r2SCAN meta-GGA predicts that monoclinic Au2Co2TeO6 (space group C2/m) (+1.5% biaxial strain parallel to (010)) has an average volume per atom of 14 Å³/atom.

Experiment gives Ti2Cu3 (I4/mmm) a volume of 13.77 Å³/atom (diffraction). DFT (PBEsol) predicts that tetragonal Ti2Cu3 (space group I4/mmm) has an average volume per atom of 13 Å³/atom.

HSE06+D3(BJ) predicts that orthorhombic C5H5BrClN (space group Pca21) (under 0.5 GPa pressure) has a computed band gap of 4.0 eV.

PET-OMAD-S (machine-learned potential) gives tetragonal Ti3Ga (space group I4/mmm) a heat of formation of -0.3 eV per atom.